r2SCAN+rVV10 gives monoclinic Mn$_{2}$SeTe$_{2}$ (space group C2/c, monoclinic) a largest atom-resolved magnetic moment of 4.24 μ_B, a magnetization of 0.00 T and an energetic preference for ferromagnetism over the lowest-lying alternative ordering of -107 meV per magnetic atom. r2SCAN+rVV10 predicts that trigonal Bi$_{4}$Cr$_{2}$Sn (space group P3m1, trigonal) has a largest atom-resolved magnetic moment of 3.41 μ_B, a magnetization of 0.00 T, an abs(P(E$_{F}$)) of 9 % and an energetic preference for ferromagnetism over the lowest-lying alternative ordering of -245 meV per magnetic atom. DFT-r2SCAN gives monoclinic Ca$_{2}$CuMo (space group P2/m, monoclinic) (remark: the magnetic order is undecided) a largest atom-resolved magnetic moment of 0.02 μ_B, a magnetization of 0.00 T and an abs(P(E$_{F}$)) of 1 %. r2SCAN+U+rVV10 gives CuSe2O5 (space group C2/c) a largest atom-resolved magnetic moment of 0.69 μ_B, a magnetization of 0.00 T and an energetic preference for ferromagnetism over the lowest-lying alternative ordering of -17 meV per magnetic atom. When it is measured, the ordered moment is 0.52 μB (for Cu, at 6 K, by neutron diffraction, on a single crystal). r2SCAN+U predicts that trigonal FeInO$_{6}$W (space group P312, trigonal) has a largest atom-resolved magnetic moment of 4.00 μ_B, a magnetization of 0.00 T and an energetic preference for ferromagnetism over the lowest-lying alternative ordering of -8 meV per magnetic atom. DFT-r2SCAN gives trigonal As$_{2}$Ca$_{3}$Ge$_{4}$Mn (space group P$\bar{3}$m1, trigonal) a largest atom-resolved magnetic moment of 3.89 μ_B, a magnetization of 0.00 T, an abs(P(E$_{F}$)) of 0.00 % and an energetic preference for ferromagnetism over the lowest-lying alternative ordering of -329 meV per magnetic atom. DFT-r2SCAN predicts that trigonal HfMn$_{8}$Ti$_{2}$Zr (space group P3m1, trigonal) has a largest atom-resolved magnetic moment of 3.14 μ_B, a magnetization of 0.00 T and an abs(P(E$_{F}$)) of 0.00 %. r2SCAN+U gives rhombohedral Co$_{3}$Fe$_{7}$GeLiO$_{16}$ (space group R3m, rhombohedral) (remark: the magnetic order is undecided) a largest atom-resolved magnetic moment of 3.97 μ_B, a magnetization of 1.25 T and an energetic preference for ferromagnetism over the lowest-lying alternative ordering of -57 meV per magnetic atom. DFT-r2SCAN gives monoclinic MgS$_{4}$ScTi (space group Pm, monoclinic) (remark: the magnetic order is undecided) a largest atom-resolved magnetic moment of 0.78 μ_B and a magnetization of 0.08 T. r2SCAN+rVV10 gives tetragonal potassium silver manganese telluride (KAgMnTe2) (space group P4/nmm) a largest atom-resolved magnetic moment of 4.16 μ_B, a magnetization of 0.00 T, an abs(P(E$_{F}$)) of 0.00 % and an energetic preference for ferromagnetism over the lowest-lying alternative ordering of -208 meV per magnetic atom. DFT-r2SCAN predicts that tetragonal LaNiO$_{2}$ (space group P4/mmm, tetragonal) has a largest atom-resolved magnetic moment of 0.97 μ_B, a magnetization of 0.00 T, an abs(P(E$_{F}$)) of 0.00 % and an energetic preference for ferromagnetism over the lowest-lying alternative ordering of -76 meV per magnetic atom. DFT-r2SCAN gives monoclinic IrMoNiSi$_{2}$ (space group P2$_{1}$/m, monoclinic) (remark: the magnetic order is undecided) a largest atom-resolved magnetic moment of 0.17 μ_B, a magnetization of 0.00 T, an abs(P(E$_{F}$)) of 0.00 % and an energetic preference for ferromagnetism over the lowest-lying alternative ordering of -1 meV per magnetic atom.